First-principles data

DFT (r2SCAN) run on cubic LiCoNiSn (F4̄3m, No. 216), spin-restricted finished: cell volume per atom = 12.9 Å3/atom
HSEsol run on orthorhombic Rb₂AuSb (Cmcm, No. 63) finished: cell volume per atom = 36.6 Å3/atom
hybrid DFT (HSE06) run on thortveitite-type Y₂Si₂O₇ finished: cell volume per atom = 13.0 Å3/atom [measured: volume = 12.91 Å³/atom (100 K, diffraction)]
HSEsol run on K2GeP2 (Ibam) finished: cell volume per atom = 27.7 Å3/atom
DFT (r2SCAN) run on tetragonal Os₈In₂P (P4/mmm, No. 123) finished: cell volume per atom = 15.3 Å3/atom
r2SCANh run on Dion–Jacobson CsLaTa₂O₇ finished: cell volume per atom = 15.7 Å3/atom
r2SCAN+rVV10 run on tetragonal Rb₂FeAuCl₆ (I4/mmm, No. 139) finished: cell volume per atom = 25.8 Å3/atom
DFT-PBE run on pyr-FeF₃ finished: cell volume per atom = 17.9 Å3/atom [measured: volume = 17.20 Å³/atom (diffraction)]
r2SCAN+U run on Li2MnCl4 (Fd-3m) finished: cell volume per atom = 20.7 Å3/atom
DFT (r2SCAN) run on GaP2H3 (Cc) finished: cell volume per atom = 16.3 Å3/atom
DFT (r2SCAN) run on tetragonal Ba₂YCu₃O₈ (P4/mmm, No. 123) finished: cell volume per atom = 12.3 Å3/atom
r2SCAN+U+rVV10 run on monoclinic WTc₃N₄Cl₈ (C2, No. 5) finished: cell volume per atom = 19.8 Å3/atom